Simulation summary

compound & space group & case & method & remark & result & measured \\
\hline
PbCdSe2 (lead cadmium selenide) & P3m1 & - & PBEsol & - & calculated smallest direct gap 1.399 eV & - \\
ordered TiGa0.5Al0.5 & Cmmm & under biaxial strain of +1.5% in the (100) plane & PBE & - & volume 16.3 Å³/atom & - \\
LaNi2P2 (lanthanum nickel phosphide) & I4/mmm & [110], [001] shear strain component = +3.6% & PBEsol & - & density of states within about 0.2 eV of the Fermi level 0.392 states/eV per atom & - \\
BaPbSr2Hf4O12 & I4/mmm & under biaxial strain of -0.5% in the (001) plane & r2SCAN & - & mean electron mass 0.78 m_e & - \\
InSc3O6 (indium scandium oxide) & R-3 & - & PBE & - & calculated band gap 3.83 eV & - \\
Nb-Al compound NbAl2 & Fm-3m & - & SevenNet-l3i5 (machine-learned potential) & - & energy of formation 0.47 eV/atom & - \\
ZnO & F-43m & - & PBE & - & energy relative to the P42/mnm structure -16.16 meV/atom & - \\
Tl3GeF7 & P4/mbm & +1.6% biaxial strain in the (001) plane & PBEsol & - & calculated band gap 3.43 eV & - \\
Pb3Hg3S2Se4 & P4mm & - & WC & doubtful & density of states within about 0.4 eV of the Fermi level 0.176 states/eV per atom & - \\
NbS2 (niobium(IV) sulfide) & - & sheet & PBE & without LO-TO splitting & top optical phonon 375 cm-1 & - \\
WC-type niobium(III) nitride & - & under biaxial strain of -0.5% in the (0001) plane & LDA+SOC & - & density of states within about 0.2 eV of the Fermi level 0.117 states/eV per atom & - \\
α-Sn & Fd-3m & -1.6% uniaxial strain along [001] & PBEsol & - & volume 34.5 Å³/atom & unstrained Sn (Fd-3m): volume = 34.19 Å³/atom (diffraction) \\
SnPt2S6 (tin platinum sulfide) & P-31m & under biaxial strain of +2% in the (0001) plane & GW (G₀W₀@PBE) & - & calculated band gap 1.24 eV & - \\
CaY2CrO6 (calcium yttrium chromium oxide) & R-3 & under biaxial strain of -1% in the (0001) plane & PET-OMat-S (machine-learned potential) & - & energy relative to the unstrained cell 2.683 meV/atom; mean in-plane stress, positive in tension -3.254 GPa & - \\
Co-Pt compound CoPt & Pm-3m & - & AM05 & - & energy of formation 0.13 eV/atom & CoPt (P4/mmm): formation enthalpy = -25 kJ/mol (thermochemical compilation) \\
In3GaSe3S & P3m1 & - & GW (G₀W₀@PBEsol) & - & calculated smallest direct gap 1.073 eV & - \\